Calculated properties

[DFT (PBEsol)] AlTaO4 [P2/c], neutral Ta vacancy, 24-atom cell: mean outward shift of the defect site's first shell of neighbours = 0.142 Å, largest shift of a host atom = 0.312 Å
[DFT (PBEsol)] SnSi2Ge3 [P3m1], (11-20) surface, 6.1 Å film, hydrogen-capped: calculated band gap = 1.38 eV
[revPBE+D3(BJ)] α-quartz O2Si [P3221, trigonal], (10-10) surface plane, 11.4 Å slab (remark: doubtful: it includes the strain energy of another functional's geometry): surface energy = 2.65 J/m²; vs measured: surface energy 1 J/m² (quartz, single crystal, (10-10) face)
[SevenNet-l3i5 (machine-learned potential)] CrFeTe2 [P-3m1], (10-10) surface, 13.9 Å film: surface energy = 0.38 J/m²
[WC] tetragonal AuCuTi2 [P4mm, tetragonal]: density of states within about 0.2 eV of the Fermi level = 0.555 states/eV per atom, mean Fermi velocity = 3.923 10⁵ m/s
[DFT (PBEsol)] hexagonal IrMn3 [P63/mmc, hexagonal], (0001) surface plane, 8.0 Å slab (remark: doubtful): mean distance to the nearest neighbour = 2.352 Å, distance between the film's outermost nuclei = 5.985 Å, shortest distance between two atoms = 2.308 Å
[DFT (PBEsol)] cubic B6Ca [Pm-3m, cubic], (110) surface plane, 11.7 Å slab: work function = 5.09 eV; vs measured: B6Ca (Pm-3m): work function 2.86 eV (thermionic emitter)
[DFT (PBEsol)] hexagonal HgLiNa [P-6m2, hexagonal], substitutional In impurity at the Li site, 1/12 substitution: density of states within about 0.4 eV of the Fermi level = 0.450 states/eV per atom
[HSE06@PBE] B1 CsI, (110) surface plane, 16.7 Å slab: ionization energy = 5.81 eV; vs measured: CsI (Pm-3m): ionisation energy 6.45 eV (photoelectric threshold)
[DFT (PBE)] monoclinic Si5Sn3 [Cm, monoclinic]: volume = 25.7 Å³ per atom
[PET-OMAD-S (machine-learned potential)] monoclinic Al2HgSe4 [C2, monoclinic]: volume = 25.3 Å³ per atom; vs measured: Al2HgSe4 (I-4): volume 24.99 Å³/atom (diffraction)
[MACE-MPA-0 (machine-learned potential)] trigonal CuPd3Sn4 [P-3m1, trigonal], (10-10) surface plane, 10.7 Å slab: surface energy = 0.73 J/m²
[HSE06@PBE] α-GeS, ultrathin sheet, 2-layer slab: calculated band gap = 2.02 eV; vs measured: GeS (Pnma): band gap 1.6 eV (nanostructure, 60 layers, absorption edge)
[DFT (LDA)] hexagonal HfN2W [P-6m2, hexagonal], (11-20) surface plane, 8.7 Å slab: density of states within about 0.2 eV of the Fermi level = 0.456 states/eV per atom
[HSE06@PBE] wurtzite MgSe [P63mc, hexagonal], (10-10) surface plane, 18.3 Å slab: calculated smallest direct gap = 3.532 eV; vs measured: bulk MgSe (zincblende, F-43m): band gap 4.0 eV
[DFT (PBEsol)] SrPd2PAs [P4mm]: density of states within about 0.4 eV of the Fermi level = 0.413 states/eV per atom
[r²SCAN+D4] cubic B6Eu [Pm-3m, cubic], neutral native B interstitial, periodic cell with 28 atoms (remark: doubtful): density of states within about 0.4 eV of the Fermi level = 0.275 states/eV per atom, spin polarisation near the Fermi level = 71.44 %
[DFT (LDA)] rock-salt ZrC [Fm-3m], Hf substituting for Zr, 1 in 16: density of states within about 0.4 eV of the Fermi level = 0.159 states/eV per atom
[DFT (PBEsol)] monoclinic GeO6Si2 [C2, monoclinic] (remark: doubtful): hole mass (harmonic mean over directions) = 3.427 m_e
[optB88-vdW] hcp Ti, Sc on a lattice site, 1/36 substitution (remark: doubtful: it includes the strain energy of another functional's geometry): substitution energy = 0.19 eV
[MACE-MPA-0 (machine-learned potential)] tetragonal CoFeO2 [P4/mmm, tetragonal] (remark: not the ground state): lowest optical phonon at the zone centre (negative if imaginary) = 138.4 cm⁻¹
[PET-OMAD-S+D3(BJ) (machine-learned potential)] monoclinic BaCClNS [P21/m, monoclinic]: formation energy = -1.21 eV per atom
[DFT (LDA)] C14 Fe2Ti, (10-10) surface plane, 7.9 Å slab: surface energy = 3.24 J/m²
[DFT (PBE)] trigonal Ge5Si3 [P3m1, trigonal], substitutional Bi impurity at the Ge site (site 4 of 5), 1/45 substitution: lattice constant a = 3.994 Å, lattice constant c = 13.11 Å, mean distance from the doped site to its 4 nearest neighbours = 2.698 Å, change in volume per atom = 1.269 %
[DFT (PBEsol)] ScNbO4 [I41/a], (001) surface, 5.3 Å film (remark: doubtful: it includes the strain energy of another functional's geometry): surface energy = 0.79 J/m²
[rSCAN] dhcp Co: magnetic moment = 1.76 μB per atom; vs measured: Co (phase not stated): saturation moment per atom 1.72 μB (saturation moment)
[DFT (LDA)] hexagonal BrPV [P63mc, hexagonal], ultrathin sheet, 2-layer slab: magnetic moment = 0.07 μB per atom
[PW91] 1T-SSeTi, ultrathin sheet, layer count 1: density of states within about 0.2 eV of the Fermi level = 0.241 states/eV per atom
[revPBE] trigonal Al2AsGaSb2 [P3m1, trigonal], (11-20) surface plane, 4.3 Å slab: electron affinity = 3.48 eV
[rSCAN] alpha-GeSe, ultrathin sheet, layer count 1: electron affinity = 3.37 eV; vs measured: GeSe (Pnma): electron affinity 4.27 eV (ionisation energy less the band gap)
[DFT (PBE)] TaNb3V2N6 [P3m1], W substituting for Nb (site 2 of 3), 16.7% W: density of states within about 0.4 eV of the Fermi level = 0.223 states/eV per atom
[rVV10] mackinawite (FeS) [P4/nmm], sheet, 5 layers (remark: doubtful): density of states within about 0.2 eV of the Fermi level = 0.534 states/eV per atom